First-principles data

Calculations on InSb2S4Cl (space group C2/m) with HSE06, corrected for spin-orbit coupling yield a computed smallest direct gap of 2.26 eV. In the lab, it shows a band gap of 1.8 eV (UV-vis diffuse reflectance).